Simulation summary

HfZrPtSe6 (P3m1) by r2SCAN+rVV10 → mean atomic volume 24.1 A^3/atom
BaCu2GeS4 (P3121), -0.8% biaxial strain in the (0001) plane by PBEsol → mean atomic volume 20.7 A^3/atom; vs experiment: unstrained BaCu2GeS4 (P31): volume 21.65 Å³/atom (diffraction)
Ag₄V (C2/m) by PBEsol → mean atomic volume 16.3 A^3/atom
thorianite (thoria), uniaxial strain ∥ [111]: -1.5% by PBEsol → mean atomic volume 14.3 A^3/atom; vs experiment: unstrained ThO2 (Fm-3m): volume 14.63 Å³/atom (diffraction)
FrPtH2 (Cmcm) by r2SCAN+D3(BJ) → mean atomic volume 22.5 A^3/atom
TiMoGe2Si2 (Amm2), -1% uniaxial strain along [001] by HSE06 → mean atomic volume 14.3 A^3/atom
CdMgTe₂ (R3m), uniaxial strain ∥ [0001]: -3% by HSE06 → mean atomic volume 34.0 A^3/atom
CuGeP₂ (I4̄2d), ε_biax = +1% in the (001) plane by HSE06 → mean atomic volume 18.9 A^3/atom